First-principles data

Q: What does HISS give for sulfur on the selenium site in a sheet of SbSeCl (sublattice concentration 1/10)?
A: The calculated largest energy gap near the Fermi level is 2.143 eV and the calculated HOMO-LUMO energy gap ΔEHL is 2.143 eV.

Task: estimate the DFT-r2SCAN result for GeSi5N8 in I-4.
Answer: calculated largest energy gap near the Fermi level 4.253 eV and calculated HOMO-LUMO energy gap ΔEHL 4.253 eV

Task: estimate the HSE06+D3(BJ) result for Bi4Sb2Se3Te6 in P3m1.
Answer: calculated largest energy gap near the Fermi level 0.641 eV and calculated HOMO-LUMO energy gap ΔEHL 0.641 eV

Q: What does DFT-HSE06 give for palladium on the silver site in BiAgCaSr in F-43m (sublattice concentration 1/8) (remark: doubtful)?
A: The calculated largest energy gap near the Fermi level is 0.447 eV and the calculated HOMO-LUMO energy gap ΔEHL is 0.000 eV.

Q: What does DFT-HSE06 give for a 2D sheet of In8Te2Se3S3?
A: The calculated largest energy gap near the Fermi level is 1.965 eV and the calculated HOMO-LUMO energy gap ΔEHL is 1.965 eV.

Q: What does optB88-vdW+U give for tantalum on the vanadium site (site 1 of 2) in monoclinic VInO4 in C2/m (sublattice concentration 1/4)?
A: The calculated largest energy gap near the Fermi level is 3.477 eV and the calculated HOMO-LUMO energy gap ΔEHL is 3.477 eV.

Task: estimate the PBEsol+D3 result for CaPbF6 in Fm-3m (remark: doubtful).
Answer: calculated largest energy gap near the Fermi level 4.413 eV

Task: estimate the CAM-B3LYP result for L12 SnPd3 in Pm-3m (remark: doubtful).
Answer: calculated largest energy gap near the Fermi level 1.379 eV and calculated HOMO-LUMO energy gap ΔEHL 1.379 eV

Q: What does HSE06+D3(BJ) give for a neutral H interstitial in BeSe in P4/nmm (64-atom cell)?
A: The calculated largest energy gap near the Fermi level is 2.690 eV, the calculated HOMO-LUMO energy gap ΔEHL is 2.690 eV, the M_tot per cell is 1 Bohr magnetons and the largest on-site spin moment is 0.644 Bohr magnetons.
As measured, undoped BeSe (adamantine, F-43m) has a band gap of 4.3 eV (300 K).

Task: estimate the revTPSS result for TaAgO3 in R-3c.
Answer: calculated largest energy gap near the Fermi level 1.845 eV and calculated HOMO-LUMO energy gap ΔEHL 1.845 eV

Task: estimate the DD-RSH-CAM result for cinnabar-type HgO.
Answer: calculated largest energy gap near the Fermi level 3.207 eV and calculated HOMO-LUMO energy gap ΔEHL 3.207 eV
In the lab, HgO (Pnma) shows a band gap of 1.9 eV (powder).

Q: What does DD-r2SCANH give for a neutral tellurium vacancy (site 2 of 5) in Zn4CdTe5 in Cm (30-atom supercell)?
A: The calculated largest energy gap near the Fermi level is 2.405 eV and the calculated HOMO-LUMO energy gap ΔEHL is 2.405 eV.

Task: estimate the HSEsol result for manganese on the cobalt site in Co2BaF6 in P-31m (sublattice concentration 1/6).
Answer: calculated largest energy gap near the Fermi level 4.866 eV, calculated HOMO-LUMO energy gap ΔEHL 4.866 eV, M_tot per cell 20 Bohr magnetons and largest on-site spin moment 4.438 Bohr magnetons

Task: estimate the PBE0 result for Zn2SSe in Pm.
Answer: calculated largest energy gap near the Fermi level 3.350 eV and calculated HOMO-LUMO energy gap ΔEHL 3.350 eV

Task: estimate the DFT-r2SCAN result for lead on the strontium site in cubic perovskite SrSiO3 (sublattice concentration 1/8).
Answer: calculated largest energy gap near the Fermi level 3.608 eV and calculated HOMO-LUMO energy gap ΔEHL 3.608 eV

Q: What does DSH give for Co5Nb4Sb5 in I-4?
A: The calculated largest energy gap near the Fermi level is 1.095 eV and the calculated HOMO-LUMO energy gap ΔEHL is 1.095 eV.